DFT results

2H-BaNiO3 (P63/mmc), Br substituting for O, 8.33% Br by r2SCAN => total spin magnetic moment of the cell 1 μB, largest atomic spin magnetic moment 0.808 μB
CdPb5S3Se3 (Pmm2, No. 25), neutral Li(i) defect, 24-atom cell by LDA => theoretical largest spacing between adjacent energy levels near the Fermi level 0.203 eV, theoretical energy gap between occupied and unoccupied states 0.000 eV
BiSn2Ga2 (I4/mmm, No. 139) by rSCAN => density of states N(E) averaged over approximately E_F ± 0.4 eV 0.520 states/eV per atom
SrLaNiO4 (I4mm), Si substituting for Ni, 1 in 5 by r2SCAN => unit cell dimension a 3.788 Å, length of lattice vector c 12.52 Å, mean distance between the dopant and its 6 nearest neighbours 1.829 Å, volume change per atom -0.551 %
Ni3Co2Fe3B4 (Cm, No. 8) by optPBE-vdW => theoretical bandgap energy 0.00 eV
GaCr3Mn2S8 (R-3m, No. 166), Fe(Mn) defect, 1 in 4 by GAM (remark: doubtful: it includes the strain energy of another functional's geometry) => ΔE_sub 1.37 eV
PbIr (Cmcm, No. 63) by r2SCAN => volume 21.1 Å³/atom; vs experimental value: PbIr (P63/mmc): volume 19.21 Å³/atom (diffraction)
YAsTe (P4/nmm), neutral Y vacancy, 48-atom cell by r2SCAN => mean outward relaxation of the nearest neighbours around the defect -0.104 Å, maximum host-atom displacement 0.246 Å
Ni2HfGe2 (P4/nmm), neutral Ni vacancy (4-fold site), 40-atom cell, from the pure elements by r2SCAN => E_form 1.01 eV
Al10Cu2MoW3 (P4/mmm, No. 123), neutral Va(W) defect (next to 8 Al and 4 Cu), 32-atom cell, from the pure elements by r2SCAN => E_form 1.99 eV
GaCuPt2Sr (I-4m2, No. 119), Pd(Cu) defect, 1 in 5 by BEEF-vdW => density of states N(E) averaged over approximately E_F ± 0.4 eV 0.427 states/eV per atom
Zn3PtY3Si2(10-10) surface (P-62m, No. 189), 11.7 Å film by PET-OMAD-S (machine-learned potential) => surface formation energy 1.46 J m⁻²
Mg4Ra4SbP3H4 (P3m1, No. 156) by PET-MAD-S 1.6 (machine-learned potential) => modulus of rigidity (Hill average) 18.22 GPa, isotropic Young's modulus in the Voigt–Reuss–Hill (VRH) scheme 47.53 GPa, second-order elastic constant C11 75.85 GPa, second-order elastic constant C12 34.57 GPa, second-order elastic constant C13 28.20 GPa, second-order elastic constant C33 45.53 GPa
AuBa2O2I(11-20) surface (R-3m, No. 166), 4.3 Å film by rev-vdW-DF2 => electron affinity χ 1.85 eV
TaTi8(110) surface (I4/mmm, No. 139), 18.4 Å film by HSEsol => work function φ 3.96 eV
AuAsTe (Cm), (010) surface, 10.0 Å film by HSE03+SOC => density of states N(E) averaged over approximately E_F ± 0.2 eV 0.319 states/eV per atom